First-principles data

According to GGA-PBEsol, ordered Sc0.5In0.5N (#156) has a bulk modulus of 140 GPa. According to r²SCAN, TiAgGa2 (P3m1) has a density of states within about 0.2 eV of the Fermi level of 0.838 states/eV per atom, a Drude plasma energy (mean over directions) of 3.490 eV, a Drude plasma energy (in the basal plane) of 3.883 eV, a Drude plasma energy (along c) of 2.525 eV, a resistivity times mean free path, ρλ (mean over directions) of 13.37 10⁻¹⁶ Ω m² and a resistivity times mean free path, ρλ (in the basal plane) of 11.32 10⁻¹⁶ Ω m². According to Tersoff (force field), hexagonal diamond elemental silicon has a volume of 20.0 Å³ per atom. As measured, Si (Fd-3m) has a volume of 20.02 Å³/atom (diffraction). According to LDA, Tl (P63/mmc) has a volume of 27.3 Å³ per atom. Experiment gives it a volume of 28.04 Å³/atom (5 K, diffraction). According to PET-OMAD-S (machine-learned potential), Na2PtH4 (I4/mmm) (+1% biaxial strain in the (001) plane) has a volume of 13.0 Å³ per atom. When unstrained Na2PtH4 (I4/mmm) is measured, the volume is 13.49 Å³/atom (diffraction). At the MACE-MPA-0 (machine-learned potential) level, hcp calcium metal (starting from hexagonal close packing) shows an energy relative to the fcc structure of 0.44 meV/atom. According to r²SCAN, rock-salt NaCl (#225) (under biaxial strain of -0.75% in the (001) plane) has a lowest optical phonon at the zone centre (negative if imaginary) of 175.5 cm⁻¹. At the LDA level, TaNbN2 (P-6m2) (1 + 1 superlattice) (remark: doubtful: it includes the strain energy of another functional's geometry) shows a formation energy of -1.60 eV per atom.